Simulation summary

Ag2 O3 Pt1 in C2/m; r2SCAN meta-GGA; volume 13.9 Å³/atom
F2 O1 Si1 in Pnma; r2SCAN+rVV10; volume 12.7 Å³/atom
Cr3 Si1 Te3 in Cm; r2SCAN meta-GGA; volume 22.4 Å³/atom
Mo2 P2 Sb3 in Amm2; r2SCAN+rVV10; volume 21.2 Å³/atom
Cr3 Ru4 Zn1 in Im-3m; r2SCAN meta-GGA; volume 13.3 Å³/atom
Mg1 S4 Sc2 in Cmc2_1; r2SCAN meta-GGA; volume 19.2 Å³/atom; vs expt.: Mg1 S4 Sc2 (Fd-3m): volume 21.43 Å³/atom (diffraction)
Ni2Pd3 in P4/nmm; r2SCAN meta-GGA; volume 13.2 Å³/atom
NbMoO5F in Pm; r2SCAN+rVV10; volume 12.4 Å³/atom
B2 Be1 O4 in Cc; r2SCAN meta-GGA; volume 7.1 Å³/atom
Cd1 Cs3 N1 O5 in P-1; r2SCAN meta-GGA; volume 22.2 Å³/atom
C1 Mn2 N2 S2 in C2/m; r2SCAN+rVV10; volume 15.0 Å³/atom
C4 Hf1 Zr4 in P-1; r2SCAN meta-GGA; volume 14.5 Å³/atom
Au1 Ga1 Ti2 in Cmcm; r2SCAN meta-GGA; volume 16.3 Å³/atom
F2 V1 in P-3m1; r2SCAN+rVV10; volume 12.0 Å³/atom; vs expt.: F2 V1 (P42/mnm): volume 12.44 Å³/atom (diffraction)
Ni3(AsO4)2 in R-3m; r2SCAN+U; volume 10.5 Å³/atom; vs expt.: Ni3(AsO4)2 (Cmce): volume 10.51 Å³/atom (diffraction)
Ag1 Bi4 Ga1 Sn2 in Cm; r2SCAN+rVV10; volume 30.8 Å³/atom
F7 La1 Nb1 in P1; r2SCAN+rVV10; volume 13.2 Å³/atom
Mn5Ge3 in Pbam; r2SCAN meta-GGA; volume 15.2 Å³/atom
Al4 O5 in P-1; r2SCAN meta-GGA; volume 9.9 Å³/atom
B1 Fe1 O4 Sr1 in Pnma; r2SCAN+U; volume 11.7 Å³/atom
Cu3 Ru3 Ti4 in Pm; r2SCAN meta-GGA; volume 13.7 Å³/atom
Ba1 In2 Pt5 in Pnma; r2SCAN meta-GGA; volume 20.6 Å³/atom
Fe3 O6 Sr2 Te1 in I-42m; r2SCAN meta-GGA; volume 20.3 Å³/atom
Cr3Ni3Pd in Cm; r2SCAN meta-GGA; volume 12.4 Å³/atom